Crystal & Symmetry & Case & Functional & Average volume per atom [Å³ per atom] & expt. \\
\hline
Ga4Se3S & R3m & +0.8% biaxial strain in the (0001) plane & PET-OMat-S+D3(BJ) (machine-learned potential) & 24.0 & - \\
cubic MgHfAgTl & F-43m & - & GGA-PBEsol & 20.1 & - \\
As4S4TeSe & Imm2 & -1.5% uniaxial strain along [100] & r2SCAN+D3(BJ) & 27.8 & - \\
GaSbAs2 & R3m & - & GGA-PBEsol & 26.0 & - \\
Na2PtO2 & Immm & +1.5% uniaxial strain along [001] & rev-vdW-DF2 & 13.9 & unstrained Na2PtO2 (Immm): volume = 13.71 Å³/atom (diffraction) \\
ScAlO3 & R32 & at 8 GPa & MACE-MPA-0 (machine-learned potential) & 9.9 & ScAlO3 (Pnma) at ambient pressure: volume = 9.30 Å³/atom (283 K, diffraction) \\
tetragonal ordered Hf₀.₇₅Zr₀.₂₅O₂ & P-4m2 & - & PET-OMAD-S (machine-learned potential) & 10.9 & - \\
rhombohedral LiAuWCl₆ & R3 & - & rev-vdW-DF2 & 22.5 & - \\